Bi3Sb (Pm, No. 6), +0.75% uniaxial strain along [001] | PBE+D3 | energy relative to the unstrained cell 0.291 meV/atom | uniaxial stress, positive in tension 0.385 GPa
Zn2SeTe (P3m1, No. 156), -1% biaxial strain in the (11-20) plane | DFT-PBEsol | energy relative to the unstrained cell 1.913 meV/atom | mean in-plane stress, positive in tension -1.043 GPa
HfRe2 (P63/mmc), -0.75% biaxial strain in the (0001) plane | DFT-r2SCAN | lowest optical phonon at the zone centre (negative if imaginary) 75.24 cm⁻¹
HfZrO4 (Pc), -0.8% biaxial strain in the (001) plane | DFT-PBE | electron effective mass 1.85 m_e
ZrSiN2O (Cc, No. 9) | rev-vdW-DF2 (remark: doubtful: it includes the strain energy of another functional's geometry) | formation energy -1.9 eV/atom
Hg2ZnS3 (P3m1, No. 156), on the lattice of Cd2ZnS3 | DFT-HSE06 | calculated smallest direct gap 1.005 eV
SrAg2Si2 (I4/mmm, No. 139) | revPBE | density of states within about 0.2 eV of the Fermi level 0.306 states/eV per atom
InGaSSe (P3m1), -1.5% biaxial strain in the (0001) plane | PBE+D3(BJ) | volume 25 Å³/atom
CsScBr2Cl (P4/mmm), +1.5% biaxial strain in the (110) plane | DFT-PBEsol | lattice constant a 5.368 Å | lattice constant c 5.127 Å | density 4.195 g/cm³ | mean distance to the nearest neighbour 2.841 Å | shortest distance from Sc to its first shell of neighbours 2.563 Å | longest distance from Sc to its first shell of neighbours 2.684 Å
B20 RuGe (P2_13, No. 198) | GW (G₀W₀@PBE) (remark: doubtful: the step to a band edge, which was taken from another method's bands, may not hold here) | calculated band gap 0.3 eV [lab value: band gap 0.15 eV (B20 cubic, ceramic, electrical resistivity)]
LaAgNi (P-6m2) | DFT-PBE | density of states within about 0.2 eV of the Fermi level 0.698 states/eV per atom | mean Fermi velocity 3.513 10⁵ m/s
La3Si2 (P4/mbm, No. 127), -1.6% biaxial strain in the (001) plane | DFT-r2SCAN | lattice constant a 7.809 Å | lattice constant c 4.535 Å | density 5.679 g/cm³ | mean distance to the nearest neighbour 2.884 Å | shortest distance from Si to its first shell of neighbours 2.400 Å | longest distance from Si to its first shell of neighbours 2.400 Å [lab value: unstrained La3Si2 (P4/mbm): a = 7.87, c = 4.5 Å, density 5.633 g/cm³ (X-ray)]
InGaO3 (C2/m, No. 12) | MACE-MPA-0 (machine-learned potential) | volume 12 Å³/atom [lab value: InGaO3 (P63/mmc): volume 11.42 Å³/atom (diffraction)]
In2AlP2As (P3m1, No. 156), at 2 GPa | DFT-PBE | lattice constant a 4.120 Å | lattice constant c 10.07 Å | density 4.413 g/cm³ | mean distance to the nearest neighbour 2.470 Å | shortest distance from Al to its first shell of neighbours 2.353 Å | longest distance from Al to its first shell of neighbours 2.496 Å
RuIrNiSi6 (Imm2, No. 44) | DFT-PBEsol | density of states within about 0.2 eV of the Fermi level 0.354 states/eV per atom
YHg (Pm-3m, No. 221), -1% biaxial strain in the (001) plane | PET-OMat-S (machine-learned potential) | energy relative to the unstrained cell 1.200 meV/atom | mean in-plane stress, positive in tension -0.738 GPa